1. Rb2LiVS4 (#70): HSE06 lattice parameter a 5.841 Å, b 13.41 Å, c 23.51 Å, volumetric mass density 2.576 g/cm^3, mean distance to the closest neighbouring atom 2.498 Å, shortest interatomic distance 2.136 Å [measured: a = 5.813, b = 13.083, c = 23.164 Å (diffraction, on the paper's own axes)]
2. VAu3 (#139): BEEF-vdW near-Fermi-level density of states (DOS, window half-width ≈ 0.4 eV) 0.885 states/eV per atom, max. atomic spin moment m_s 2.373 Bohr magnetons